Calculated properties

r2SCAN+rVV10 run on Cs₂LiNbS₄ in No. 2 finished: volume = 30 Å³ per atom [experiment: volume 30.37 Å³/atom (diffraction)]
r2SCAN+rVV10 run on SnGeS₃ in No. 14 finished: volume = 24 Å³ per atom [experiment: volume 24.47 Å³/atom (diffraction)]